orthorhombic CsYHgSe3 (Cmcm) | r2SCAN+D3 | V/N 31.0 Å^3/atom [experiment: volume 30.65 Å³/atom (153 K, diffraction)]
rhombohedral NaInSe2 (R-3m) | SCAN | E_f -0.96 eV/atom
cubic SrTiO3 (Pm-3m) | optB88-vdW | E_f -3.48 eV/atom [experiment: formation enthalpy -1684 kJ/mol (cubic)]
perovskite BaSnO3 | rVV10 | calculated band gap Eg 0.31 eV [experiment: band gap 2.99 eV (cubic perovskite, single crystal, 300 K, optical absorption)]
AlB2-type LuB2 (P6/mmm) | AM05 | E_f -0.73 eV/atom
monoclinic Tl2Te (C2/c) | PBE0 | unit-cell parameter a 16.079 Å | b 9.119 Å | c 32.056 Å | unit cell parameter beta 99.03 deg
orthorhombic In4Se3 (Pnnm) | B3LYP (remark: it relaxed far from the starting structure) | unit-cell parameter a 12.808 Å | b 17.054 Å | c 4.161 Å [experiment: a = 12.308 Å (single crystal, single-crystal X-ray diffraction, on the paper's own axes)]
A15 Nb3Ir | r2SCAN0 | total magnetic moment per atom 0.03 Bohr magnetons per atom